We ran GFN1-xTB (tight binding) on copper silver bromide (Cu3AgBr4) [P-43m] and found that its volume is 26.1 Å³/atom.

When titanium niobium oxide (TiNbO4) [P-421m] is calculated with PBE, the volume is 11.5 Å³/atom.

We ran PBEsol on ordered Sc0.75In0.25N [C2/m] and found that its volume is 11.6 Å³/atom.

We ran optB88-vdW on CsSbF6 [R-3] and found that its volume is 17.7 Å³/atom. As measured, CsSbF6 (R-3) has a volume of 18.62 Å³/atom (diffraction).

When intermetallic Ag5NiSn2 [Pmm2] is calculated with LDA, the volume is 16.6 Å³/atom.

We ran r2SCAN on ordered Ge0.5Si0.5O2 [P21/c] and found that its volume is 8.5 Å³/atom.

When Si7Ge [Cm] is calculated with PET-OMat-S (machine-learned potential), the volume is 20.8 Å³/atom.

When rock-salt LiCl is calculated with LDA, the volume is 15.5 Å³/atom. Experimentally, it has a volume of 17.00 Å³/atom (diffraction).

When intermetallic Ti2Ag [I4/mmm] is calculated with PET-OMat-S (machine-learned potential), the volume is 17.3 Å³/atom.

We ran PET-OMat-S (machine-learned potential) on ordered Cd0.5Hg0.5S0.5Se0.5 [P3m1] and found that its volume is 28.4 Å³/atom.

When ordered CdTe0.25Se0.75 [P-43m] is calculated with bond-order (force field), the volume is 29.1 Å³/atom.

When intermetallic CoCu [P63/mmc] is calculated with MEAM (force field), the volume is 11.6 Å³/atom.

When B1 BaS is calculated with optB88-vdW, the volume is 33.1 Å³/atom. As measured, it has a volume of 32.58 Å³/atom (diffraction).

We ran MACE-MPA-0 (machine-learned potential) on K [Im-3m] and found that its volume is 74.8 Å³/atom. In the lab, K (Im-3m) shows a volume of 72.23 Å³/atom (78 K, diffraction).

When cadmium mercury zinc telluride (CdHgZnTe3) [Imm2] is calculated with Stillinger-Weber (force field), the volume is 31.9 Å³/atom.

When rhodium tantalum oxide (RhTaO4) [I41md] is calculated with MACE-MPA-0 (machine-learned potential), the volume is 11.6 Å³/atom.